Q: What does r²SCAN+rVV10 give for the (101) surface of Mg4VO5 (C2/m) (against: CdTe)?
A: The ionization potential (semilocal DFT) is 1.97 eV and the electron affinity (semilocal DFT) is -0.26 eV.

Q: What does r2SCAN give for the (010) monoclinic O4VZr surface (P2/c, #13)?
A: The VBM depth below vacuum is 5.71 eV.

Task: estimate the r²SCAN+rVV10 result for orthorhombic Au11Sr3 (Immm, #71).
Answer: magnetic moment 0.00 μB/atom

Task: estimate the G0W0 from r²SCAN result for tetragonal BeCd3S4 (I-42m, #121) (start: r²SCAN).
Answer: minimum direct G0W0 band gap (r2SCAN starting point) 3.09 eV and r2SCAN-based G0W0 direct–fundamental gap difference 0.00 eV

Q: What does r²SCAN+rVV10 give for tetragonal LaSbTe (P4/nmm, #129)?
A: The magnetic moment is 0.00 μB/atom.

Task: estimate the HSE06+D3 result for orthorhombic Ca5In2Sb6 (Pbam, #55).
Answer: magnetic moment 0.00 μB/atom

Q: What does r2SCAN give for Hf4SiN2 (Cmcm)?
A: The mean atomic volume is 14.7 Å³/atom.

Task: estimate the r²SCANh result for monoclinic Ga3Nb12O36Sc (Cm, #8).
Answer: calculated band gap 3.94 eV

Q: What does r2SCAN give for the (01-15) rhombohedral AsGaInP surface (R3m, #160) (remark: may be polar)?
A: The surface energy σ is 0.94 J/m2.

Task: estimate the r2SCAN result for LiLaCuGe2 (I-4m2).
Answer: mean atomic volume 18.7 Å³/atom

Task: estimate the r2SCAN result for orthorhombic Al5Hf2Ni3 (Cmc2_1, #36).
Answer: mean atomic volume 14.8 Å³/atom

Q: What does r²SCAN+D4 give for the (041) orthorhombic Te5Ti surface (Cmcm, #63)?
A: The work function Φ is 4.63 eV.

Task: estimate the a search for hops corrected in HSE06 (with a learned potential, which alone relaxed some or all structures) result for CoSn(BO3)2 (R-3) (ion: Cu, by: interstitial, directions: 1) (remark: here with no correction for the supercell's size).
Answer: lowest barrier to long-range interstitial Cu migration with the HSE06 hybrid functional 0.547 eV

Task: estimate the r2SCAN result for wurtzite ZnS (P63mc).
Answer: high-frequency dielectric constant ε∞ (r2SCAN) 5.38
In experiments on ZnS (sphalerite, F-43m), the electronic permittivity is 5.2.

Q: What does r2SCAN give for Pu2BeSi3 (Fmmm)?
A: The density ρ is 8.72 g cm⁻³, the formation energy ΔEcp relative to the most competing phases is -19 meV atom⁻¹, the atomisation energy per atom is 4.65 eV per atom and the DOS at EF is 0.50 per eV per atom.

Q: What does band alignment (HSE06, as a correction to r²SCAN+rVV10) give for the (11-1) monoclinic AsMg2P3Sn2 surface (C2, #5) (against: TiO2) (remark: about 0.7 eV less on a face of like energy)?
A: The HSE06 valence band offset Ev(rutile TiO2) − Ev(material) is -2.58 eV and the HSE06 minimum band offset relative to rutile TiO2 is -2.58 eV.

Q: What does r²SCAN+rVV10 give for orthorhombic GdGeIr (Pnma, #62)?
A: The magnetic moment is 0.00 μB/atom.

Task: estimate the the study of adsorption in HSE06 (starting from r²SCAN's structures) result for the (02-21) rhombohedral AgAl3Lu2 surface (R-3m, #166) (slab: large).
Answer: chlorine adsorption energy calculated with the HSE06 hybrid functional -2.50 eV, OH adsorption energy (HSE06) -2.10 eV and difference in adsorption energy (Cl minus OH) at the HSE06 level -0.403 eV

Task: estimate the r2SCAN result for the (101) tetragonal GePd5Ti surface (P4/mmm, #123).
Answer: work function Φ 4.49 eV

Task: estimate the rev-vdW-DF2 result for the (001) monoclinic NbTe3 surface (P2_1/m, #11).
Answer: surface energy σ 0.23 J/m2

Task: estimate the r²SCAN+rVV10 result for Ruddlesden-Popper Ba2PbO4 (I4/mmm).
Answer: density ρ 7.37 g cm⁻³, formation energy ΔEcp relative to the most competing phases -21 meV atom⁻¹ and atomisation energy per atom 4.97 eV per atom
In the lab, it shows a density of 7.34 g/cm³ (tetragonal).

Task: estimate the r2SCAN result for Nb2Cr4Si5 (Ibam) (no spin).
Answer: ΔHf -0.39 eV per atom

Q: What does r2SCAN give for PtTl (P63/mmc)?
A: The mean atomic volume is 21.8 Å³/atom.

Q: What does r2SCAN give for tetragonal CdMgP4Sn2 (I-4, #82)?
A: The G is 30 GPa and the E-modulus is 79 GPa.

Q: What does r²SCAN, against HSE06's band edges give for a Ni interstitial defect (Ni_i) in alpha-strontium metasilicate (C2/c, #15)?
A: The EC − ED is 1.76 eV, the acceptor ionization energy is 5.62 eV and the ionization energy of the deepest defect level, measured from the nearer band edge is 2.37 eV.

Q: What does r²SCAN+rVV10 give for tetragonal OSZn2 (I-42d, #122)?
A: The density ρ is 4.92 g cm⁻³, the formation energy ΔEcp relative to the most competing phases is 61 meV atom⁻¹ and the atomisation energy per atom is 3.56 eV per atom.

Task: estimate the r2SCAN result for the (001) monoclinic InSbSe surface (Pm, #6).
Answer: surface energy σ 0.05 J/m2

Task: estimate the the study of adsorption in HSE06+D4 (starting from r²SCAN+rVV10's structures) result for the (001) monoclinic Bi3Br4LaO4 surface (C2/m, #12) (slab: large).
Answer: HSE06-D4 adsorption energy of H2O -0.53 eV

Task: estimate the r2SCAN result for monoclinic Cd7Cs8F48In8Re (Cm, #8).
Answer: density ρ 4.97 g cm⁻³, formation energy ΔEcp relative to the most competing phases 55 meV atom⁻¹, atomisation energy per atom 3.86 eV per atom and DOS at EF 0.05 per eV per atom

Q: What does r²SCAN+rVV10 give for orthorhombic C4CuN4Pt (Cmcm, #63)?
A: The largest atom-resolved magnetic moment is 0.70 Bohr magnetons, the μ0M is 0.00 T and the energy of the lowest non-ferromagnetic order relative to the ferromagnetic state is -3 meV per magnetic atom.

Q: What does r2SCAN give for orthorhombic LaMg2Pd (Cmcm, #63)?
A: The ΔHf is -0.55 eV per atom.

Task: estimate the r2SCAN result for α-magnesium (no spin).
Answer: mean atomic volume 22.4 Å³/atom
When Mg (P63/mmc) is measured, the volume is 23.79 Å³/atom (diffraction).